Fe [Fm-3m], (110) in-plane biaxial strain of +4.5% by MEAM (force field) -> V/N 12 Å³ per atom [lab value: unstrained Fe (Fm-3m): volume 11.58 Å³/atom (diffraction)]